Computed values

## ZrSi4C5 [Imm2, no. 44]
DFT-PBE results
calculated minimum direct band gap: 0.752 eV

## KLiNb2O6 [R3, no. 146]
DFT-PBEsol results
calculated minimum direct band gap: 2.676 eV

## AgBiS2 [R-3m, no. 166], +3.6% uniaxial strain along [11-20], other dimensions held
HSE06@PBE results
calculated minimum direct band gap: 1.648 eV

## InScGaAlO6 [R3], -0.75% uniaxial strain along [0001]
DFT-PBEsol results
calculated minimum direct band gap: 3.091 eV

## B3P2N [Cmc21]
hybrid DFT (HSE06) results
calculated minimum direct band gap: 1.750 eV

## Nb2S5 [C2, no. 5]
hybrid DFT (HSE06) results
calculated minimum direct band gap: 1.419 eV

## MgZn2O3 [Cm, no. 8], +2% uniaxial strain along [010]
LAK results
calculated minimum direct band gap: 2.051 eV
experiment: MgZn2O3 (alloy, P63mc): band gap = 3.99 eV (film, optical transmission)

## GaI3O9 [P63, no. 173], on the lattice of AlI3O9
HSE03 results
calculated minimum direct band gap: 4.208 eV
experiment: unstrained GaI3O9 (P63): band gap = 3.94 eV (powder, optical measurement)

## Hf3SnO8 [Amm2, no. 38]
DFT (r2SCAN) results
calculated minimum direct band gap: 3.762 eV

## ZnV2O6 [C2, no. 5]
PBE+D2 results
calculated minimum direct band gap: 2.588 eV
experiment: ZnV2O6 (C2/m): smallest direct gap = 2.6 eV (powder, diffuse reflectance)

## Zn2SSe [P-4m2, no. 115]
HSE06@PBE results
calculated minimum direct band gap: 2.507 eV

## α-CsPbI3
LAK results
calculated minimum direct band gap: 2.003 eV

## CuAu-ordered Ga2AsP, +1% biaxial strain in the (001) plane
DFT-PBE results
calculated minimum direct band gap: 0.691 eV
experiment: GaP0.5As0.5 (alloy, F-43m): smallest direct gap = 2.04 eV (polycrystal, 1e+17 carriers per cm³, 300 K, electroreflectance)

## SrAgOF [P4/nmm, no. 129], at 4 GPa
WC results
calculated minimum direct band gap: 0.454 eV

## Na3P [Fm-3m, no. 225], on the lattice of Na3As
PW91 results
calculated minimum direct band gap: 0.278 eV

## SnO, 2D slab, +1% biaxial strain in its plane
DFT (LDA) results
calculated minimum direct band gap: 2.876 eV